Simulation summary

With DFT (PBE), we obtain for a (0001)-oriented surface of 4H-Au (No. 194) (t_film = 7.2 Å) (remark: doubtful) a density of electronic states g(E) within roughly 0.2 eV on either side of the Fermi level of 0.318 states/eV per atom.
Calculations on a (001)-oriented surface of lacunar spinel GaV4S8 (No. 216) (t_film = 4.8 Å) with DFT (LDA) yield a calculated band gap E_g of 0.0 eV. When bulk GaV4S8 (cubic lacunar spinel, F-43m) is measured, the band gap is 0.26 eV (single crystal, 300 K, infrared reflectivity).